crystal & space group & system & functional & remark & result & experiment \\
\hline
BaHf₂O₆Sr & P4/mmm & (100) plane strained biaxially by +1% & PBEsol & - & cell volume per atom 14.3 Å³/atom & - \\
calcite-type cobalt carbonate & - & - & PBEsol & - & maximum atom-resolved spin moment 2.517 Bohr magnetons & - \\
CoFe₂Ni₂Pd₃ & Pmmm & (100) plane strained biaxially by +1.5% & LDA & - & spin polarization near the Fermi level -55.50 %; maximum atom-resolved spin moment 2.869 Bohr magnetons; strain energy E_s 4.334 meV atom⁻¹; mean in-plane stress σ_∥ (positive = tensile) 3.685 GPa & - \\
PbGa2H2 & P-3m1 & - & WC & - & mean density of states in a window of roughly ±0.2 eV centred on E_F 0.175 states/eV per atom & - \\
Al₃GaO₆ & R3 & - & PBEsol & - & cell volume per atom 8.8 Å³/atom & - \\
wurtzite CuI & P63mc & - & GFN1-xTB (tight binding) & - & cell volume per atom 29.7 Å³/atom & volume 28.51 Å³/atom (diffraction) \\
Ru2PS2Br & P21 & +2.25% biaxial strain in the (001) plane, other dimensions held & PET-MAD-S 1.6 (machine-learned potential) & - & strain energy E_s 19.17 meV atom⁻¹; mean in-plane stress σ_∥ (positive = tensile) 7.830 GPa & - \\
rutile tantalum dioxide & P4₂/mnm & - & PBEsol & - & mean density of states in a window of roughly ±0.2 eV centred on E_F 0.397 states/eV per atom & - \\
CaS₄Ti₂ & P2/m & - & GFN1-xTB (tight binding) & doubtful: it relaxed to a cell whose proportions differ from the given one's by over 8% & cell volume per atom 15.9 Å³/atom & - \\
Co₄MnNi₃ & P4̄m2 & uniaxial [001] strain of +2% & PBEsol & - & magnetic moment 1.41 Bohr magnetons per atom & - \\
GePd₆Si₂ & P6̄ & - & SCAN & - & formation energy -0.73 eV per atom & - \\
Ga₂InN₄Sc & P3m1 & - & PET-OMat-S (machine-learned potential) & - & cell volume per atom 13.6 Å³/atom & - \\
magnesium silicon nitride (MgSiN₂) & R3m & (0001) plane strained biaxially by -1.5% & PBE & - & calculated VBM–CBM gap 1.58 eV & unstrained MgSiN2 (Pna21): band gap 5.6 eV (X-ray emission and absorption) \\
GeO₄Sn & P6̄m2 & - & PBE & - & formation energy -1.32 eV per atom & - \\
AlGaN₂ & P3m1 & - & revPBE+D3(BJ) & - & CBM effective mass 0.25 m_e & - \\
Ge₂S₂SeSn₂Te & Pm & uniaxial [001] strain of -1.6% & LDA & - & CBM effective mass 0.44 m_e & - \\
Ag₃Al₃Cu₄ & P3m1 & (0001) plane strained biaxially by +4.5% & PET-MAD-S 1.6 (machine-learned potential) & - & strain energy E_s 26.83 meV atom⁻¹; mean in-plane stress σ_∥ (positive = tensile) 5.654 GPa & - \\
hafnium germanate (HfGeO₄) & P4̄m2 & in the HfZrO₄ lattice & PBEsol & doubtful: the gap is so narrow that the bands may be crossed or inverted & calculated direct gap E_g,dir 0.148 eV & - \\
TaCr5N6 & P-6m2 & +3% biaxial strain in the (0001) plane, other dimensions held & PBEsol & - & mean density of states in a window of roughly ±0.4 eV centred on E_F 0.747 states/eV per atom & - \\
B₂FeMo & Pmc2₁ & - & RPBE & - & formation energy -0.37 eV per atom & - \\
CdHgS2 & Pmm2 & - & PBE0@PBE & - & calculated VBM–CBM gap 1.73 eV & - \\
potassium niobate (KNbO₃) & Pm3̄m & (001) plane strained biaxially by +1.5% & PBE & - & cell volume per atom 13.4 Å³/atom & unstrained KNbO3 (P4mm): volume 12.98 Å³/atom (diffraction) \\
CNNbTa & P3m1 & (112̄0) plane strained biaxially by +2.4% & PBEsol & - & a 3.279 angstrom; c lattice constant 5.991 angstrom; volumetric mass density 9.177 g cm⁻³; nearest-neighbor distance averaged over all atoms 2.046 angstrom; shortest Nb–neighbor distance in the first coordination shell 2.061 angstrom; longest Nb–X distance (X = first-shell neighbor) 2.123 angstrom & - \\
alpha-magnesium bismuthide & P3̄m1 & - & PBE & - & cell volume per atom 29.1 Å³/atom & - \\